Simulation summary

formula, space group, system, expt., functional, calculated smallest direct gap [eV]
LuY2N3, "Imm2, No. 44", -, -, DD-PBE0, 3.343
Ga2AlN3, "I-4m2, No. 119", under 10 GPa, "Ga2AlN3 (alloy, P63mc): band gap = 4.09 eV (film, photoluminescence peak)", B3LYP, 4.573
cubic SrCl2, -, +2.4% equibiaxial strain in (111), unstrained SrCl2 (Fm-3m): band gap = 7.5 eV, HSE03, 6.586
M'-YTaO4, P2/c, "-1.5% biaxial strain in the (010) plane, other dimensions held", "unstrained YTaO4 (C2/c): optical gap = 5.0 eV (single crystal, absorption edge from Tauc plots of polarized transmittance)", EV93, 4.730
SrCa2Sb2, "P-3m1, No. 164", -, -, N12-SX, 2.379
AgCs2AlF6, "Fm-3m, No. 225", -, -, WC, 3.464
Al6PAs4Sb, "P3m1, No. 156", same cell size and shape as Ga6PAs4Sb, -, hybrid DFT (HSE06), 1.297
Li2InAlS2Se2, "C2, No. 5", -, -, M06-2X, 5.864